| Crystal | Symmetry | System | Theory | Remark | Result | experimental value |
|---|---|---|---|---|---|---|
| B1 lithium chloride | - | +1% (001) biaxial strain | r2SCAN | doubtful; without LO-TO splitting | maximum zone-center phonon frequency (no LO-TO splitting) 249 cm^-1 | LiCl (Fm-3m): highest zone-centre phonon 201 cm⁻¹ (film, far-infrared transmission) |
| ZrSiO<sub>4</sub> (zirconium(IV) silicate) | P6<sub>3</sub>mc | +2% (0001) biaxial strain | SevenNet-0 (machine-learned potential) | - | V/N 24 Å^3/atom | unstrained ZrSiO4 (I41/amd): volume 10.97 Å³/atom (diffraction) |
| NbP (niobium monophosphide) | I4<sub>1</sub>md | -1% (001) biaxial strain | MS2 | - | total energy per atom referenced to zero strain 4.086 meV atom⁻¹; mean in-plane stress (negative in compression) -3.841 GPa | - |
| Pb<sub>5</sub>C<sub>4</sub>Ge | R3m | - | PBEsol | - | formation enthalpy 1.3 eV per atom | - |